Calculated properties

* Cu10InSn (C2/m), -2.4% (010) biaxial strain: GGA-PBEsol lowest optical phonon at the zone centre (negative if imaginary) 37.21 cm⁻¹
* LaNi2As2 (I4/mmm), +1.5% biaxial strain in the (001) plane: HSE lowest optical phonon at the zone centre (negative if imaginary) 23.67 cm⁻¹
* TiRhP (P-62m): WC (remark: doubtful: it includes the strain energy of another functional's geometry) formation energy -1.16 eV/atom
* Cd5S3Se2 (I-4m2): SevenNet-l3i5 (machine-learned potential) (remark: without LO-TO splitting) highest zone-center phonon frequency 258 cm-1
* Ba4Sr2Se3Te3 (P-1): r²SCAN hole mass (harmonic mean over directions) 0.489 m_e, highest zone-centre vibration of the computed cell 131.7 cm⁻¹, energy of mixing from Ba2SeTe and Sr2SeTe in the R-3m structure 12.74 meV/atom
* lithium aluminium oxide (P3m1): RPA@r2SCAN (remark: doubtful: it includes the strain energy of another functional's geometry) formation energy -3.00 eV/atom; vs observed: LiAlO2 (P41212): formation enthalpy -1190 kJ/mol (298 K, Kubaschewski's thermochemical tables)
* NaRhBr6 (R-3): GGA-PBEsol lowest optical phonon at the zone centre (negative if imaginary) 54.04 cm⁻¹
* Zn3WN4 (I-42m): GGA-PBEsol lowest optical phonon at the zone centre (negative if imaginary) 141.0 cm⁻¹, mean electronic relative permittivity 7.171, long-wavelength refractive index (mean over directions) 2.678, birefringence (extraordinary less ordinary index) 0.020
* PS2 (C2/m): r2SCAN+D3(BJ) (remark: without LO-TO splitting) highest zone-center phonon frequency 528 cm-1
* Ta2NbCN2 (Ama2): r²SCAN volume 11.7 Å³/atom
* ordered Ge0.75Sn0.25Te (I-42m): GGA-PBEsol density 6.090 g/cm³, mean distance to the nearest neighbour 2.845 Å, lattice constant a 7.628 Å, lattice constant c 7.939 Å, mean distance from the Ge site to its 4 nearest neighbours 2.811 Å
* fluorite-type SrCl2 (Fm-3m), -2.4% uniaxial strain along [110]: rVV10 (remark: without LO-TO splitting) highest zone-center phonon frequency 189 cm-1